Calculated properties

B2 AlNi in #221 by DFT-PBE => length of lattice vector a 2.893 angstrom, mass density 5.876 g/cc, average nearest-neighbor distance 2.505 angstrom, shortest nearest-neighbor distance 2.505 angstrom [lab value: a = 2.887 Å (B2), density 5.9 g/cm³ (B2)]
S phase (MgCuAl₂), gold-for-copper substitution (AuCu), x_Au = 12.5% by DFT-r2SCAN => length of lattice vector a 3.994 angstrom, cell parameter along the b axis 9.256 angstrom, length of lattice vector c 7.091 angstrom, average distance from the impurity site to the 9 nearest atoms 2.666 angstrom, per-atom volume change ΔV/V_0 1.291 %
LuFe₂ intermetallic in #227 by DFT-PBEsol => length of lattice vector a 7.009 angstrom [lab value: a = 7.217 Å]
ordered Ta₀.₅Nb₀.₅Se₀.₅S₀.₅Te in #156 by r2SCAN+D3(BJ) => length of lattice vector a 3.534 angstrom, length of lattice vector c 26.66 angstrom
dicopper antimonide in #129 by DFT-PBEsol => length of lattice vector a 3.960 angstrom, length of lattice vector c 6.052 angstrom, mass density 8.707 g/cc, average nearest-neighbor distance 2.572 angstrom, shortest nearest-neighbor distance 2.551 angstrom [lab value: a = 3.99, c = 6.09 Å (Cu2Sb type), density 8.339 g/cm³]
HfPtSe3Te in P3m1, P substituting for Se (site 2 of 3), under -1% of biaxial strain in the (0001) plane, 8.33% P by PBE+D3(BJ) => length of lattice vector a 3.753 angstrom, length of lattice vector c 11.39 angstrom, average distance from the impurity site to the 3 nearest atoms 2.385 angstrom, per-atom volume change ΔV/V_0 -1.023 %
P2-sodium cobalt oxide in #194 by DFT-PBEsol => length of lattice vector a 2.894 angstrom, length of lattice vector c 10.35 angstrom
Sn3Ge5 in P3m1 by DFT-PBE => length of lattice vector a 4.307 angstrom, length of lattice vector c 14.14 angstrom